DFT results

At the r2SCAN level, tetragonal Hf2GeSb3 [P-4m2, No. 115] shows an E_form of -0.49 eV atom⁻¹.
At the r²SCANh level, triclinic W7Sr24AsO48 [P-1, No. 2] shows a calculated band gap of 0.85 eV.
At the r²SCAN+rVV10 level, orthorhombic CuSbS [Pnma, No. 62] shows an E_form of -0.20 eV atom⁻¹.
According to r²SCAN+rVV10, cinnabar (HgS) has a G of 15 GPa and a Young's modulus (Y) of 37 GPa.
According to r2SCAN, tetragonal NbCr3Al24Ca16O64 [I-4, No. 82] has a total magnetic moment per atom of 0.01 μB per atom.
According to HSE06, monoclinic RuBiSe [P21/c, No. 14] has a calculated minimum vertical gap between the valence and conduction bands of 1.04 eV and a calculated band-gap energy (incl. SOC) of 0.83 eV.
According to r2SCAN, hexagonal Fe3Zr [P63/mmc, No. 194] has an E_form of 0.12 eV atom⁻¹.
According to r2SCAN, the (111) surface of Mo2Pd3 [C2/m] has a work function of 4.73 eV.
At the a constant relaxation time in r²SCAN with spin-orbit coupling level, FeSi-type RuSi (temperature: 300, doping: 20) shows a S (n-type, 10²⁰ cm⁻³, 300 K, constant τ) of -382 μV/K and a Seebeck coefficient at 300 K and a hole concentration of 10²⁰ cm⁻³ in the constant relaxation time approximation of 277 μV/K.
At the r2SCAN level, Ca5In2As6 [Pbam] (elements: metals) shows an energy cost of the most favourable interchange of two atoms of different species of 2.17 eV.
At the HSE06 level, antifluorite Mg2C shows a calculated band gap of 1.40 eV.
At the r2SCAN level, the (11-20) surface plane of hexagonal CuPt3Y2 [P63/mmc, No. 194] shows a work function of 3.99 eV.
According to HSE06, ZnN2H4Te [P21] has a calculated band gap of 3.34 eV.
According to r²SCAN+rVV10, monoclinic Ba3B6O11F2 [P21, No. 4] has a theoretical density of 4.36 g cm⁻³, an energy relative to competing phases of -7 meV atom⁻¹ and an atomization energy per atom of 6.61 eV atom⁻¹.
According to r2SCAN, orthorhombic AuMgSr [Pnma, No. 62] has an E_form of -0.64 eV atom⁻¹.
According to r2SCAN, orthorhombic Au3Hf [Pmmn, No. 59] has an E_form of -0.51 eV atom⁻¹.
At the RPBE level, the (10-12) surface plane of trigonal FeTcSi [P3m1, No. 156] (slab: large) shows an adsorption energy of atomic carbon at the GGA-RPBE level of 1.32 eV, an adsorption energy of atomic oxygen at the GGA-RPBE level of -0.75 eV and a DFT-RPBE ΔΔE_ads(C − O) of 2.072 eV.
At the r2SCAN level, Al5Si [Cmmm] shows a volume of 15.5 Å³/atom.
At the HSE06, as a correction to r²SCAN+rVV10 level, the (10-14) surface plane of rhombohedral Sn4GeTe4Se [R3m, No. 160] (remark: a learned potential puts a cut that couldn't be used 0.05 J/m² lower) shows a HSE06-calculated ionization energy (IE) of 4.11 eV and an electron affinity χ of the lowest-energy surface calculated with HSE06 of 3.84 eV.
According to PBEsol, tetragonal Ti3B2 [P4/mbm, No. 127] has a G of 127 GPa and a Young's modulus (Y) of 312 GPa.
According to HSE06+TS (on r²SCAN+D4's structures), tetragonal Ta3Te2 [I4/mmm, No. 139] (scheme: MBD-FI, parts: layers) has a HSE06 exfoliation energy E_exf with TS dispersion correction of 51.63 meV Å⁻².
According to HSE06, orthorhombic MgGeN2 has a calculated minimum vertical gap between the valence and conduction bands of 4.14 eV and a calculated band-gap energy (incl. SOC) of 4.14 eV. Experiment gives MgGeN2 (Pna21) a band gap of 4.28 eV (film, optical transmittance).
According to r2SCAN, the (310) surface of Hf3Si [P42/n] has a work function of 3.57 eV.
At the r²SCAN+U level, monoclinic W7ZrSi16O48 [C2, No. 5] shows an E_form of -2.74 eV atom⁻¹.
According to r²SCAN+rVV10, the (120) surface of Ag2HgSiSe3S [Pmn21] has a surface energy per unit area of 0.32 J m⁻².
According to r²SCAN+rVV10, hexagonal Ag2Mg3La [P6/mmm, No. 191] has an elongation of the crystal's equilibrium form of 1.02, a particle flatness (Wulff model) of 1, a largest {hkl} Wulff area fraction of 25 %, an area-weighted mean surface energy from the Wulff construction of 1.074 J m⁻², an energy of formation for a particle 5 nanometres in size of -0.023 eV atom⁻¹ and an equilibrium morphology sphericity of 0.97.
According to HSE06, monoclinic NbNdCa2O6 [Pc, No. 7] has an E_form of -3.16 eV atom⁻¹.
According to HSE06, orthorhombic MgCaSrP2 [Cmc21, No. 36] has a calculated band gap of 2.10 eV.
According to RPBE, the (110) surface plane of quaternary Heusler AlCoFeTi has a DFT-RPBE adsorption energy Ead of molecularly adsorbed N2 of -1.29 eV.
According to r²SCAN+rVV10, Ag2GeSeS2 [Cc] has a volume of 22.9 Å³/atom.
At the r2SCAN level, monoclinic Zr3Sc2C4 [C2/m, No. 12] (remark: the magnetic order is undecided) shows a maximum atomic magnetic moment μ_max of 0.04 μ_B, a magnetisation μ0M of 0.04 T and a Fermi-level spin polarization magnitude of 40 %.
At the optB86b-vdW level, Y4PtSe3 [I4/mmm] shows a volume of 23.8 Å³/atom.